Compound	Symmetry	Functional	Volume [Å³ per atom]	experiment
PtAuAl4	P4/mmm	r²SCAN	17.6	-
sulvanite Cu3VS4	-	r2SCAN+rVV10	19.0	volume = 19.59 Å³/atom (diffraction)